Calculated properties

Compound	Space group	System	Theory	Remark	Result	measured
ZrAgKF6	P312	-	DFT-PBEsol	without LO-TO splitting	highest zone-center phonon 556 cm-1	-
AsSe	C2/m	fixed AuSe cell	r2SCAN+rVV10	-	calculated band gap 0.00 eV	unstrained AsSe (amorphous): optical gap = 1.55 eV (298 K, photon energy where absorption coefficient is about 8 cm-1, optical transmission)
Mo2SrBaO8	I-4m2	-	DFT-r2SCAN	-	static dielectric constant 7.3	Mo2SrBaO8 (alloy, I41/a): static permittivity = 10.58 (95% dense, 295 K, dielectric measurement at 5 MHz)
ZnHg2PbTe4	R3m	-	DFT-r2SCAN	-	density 6.758 g/cm³; mean distance to the nearest neighbour 2.812 Å; lattice constant a 4.570 Å; lattice constant c 48.27 Å; mean distance from the Pb site to its 4 nearest neighbours 3.157 Å	-
NaSr2LaSe4	P2/m	-1.5% biaxial strain in the (001) plane, other dimensions held	MS1	-	energy relative to the unstrained cell 4.903 meV/atom; mean in-plane stress, positive in tension -1.606 GPa	-
FeZnP2O7	P1	-	SevenNet-l3i5 (machine-learned potential)	doubtful: the cell and its end members may not have kept one structure	energy of mixing from Fe2P2O7 and Zn2P2O7 in the C2/m structure -3.091 meV/atom	-
GeO2	Ama2	-	DFT-PBEsol	-	shear modulus (Hill average) 19.23 GPa; Young's modulus (Hill average) 47.25 GPa; Poisson's ratio (Hill average) 0.229; longitudinal speed of sound in a polycrystal 3.930 km/s; transverse speed of sound in a polycrystal 2.331 km/s	GeO2 (amorphous): Poisson's ratio = 0.209 (298 K); GeO2 (amorphous, vitreous): Young's modulus = 45 GPa (77 K); GeO2 (rutile, P42/mnm): longitudinal speed of sound = 8.56 km/s (293 K, Hill average of single-crystal elastic constants, ultrasonic pulse), transverse speed of sound = 4.902 km/s (293 K, Hill average of single-crystal elastic constants, ultrasonic pulse); GeO2 (tetragonal, P42/mnm): shear modulus = 150 GPa
Zn4Mg2S5Se	Pmm2	-	r2SCAN+SOC	-	calculated band gap 0.64 eV	-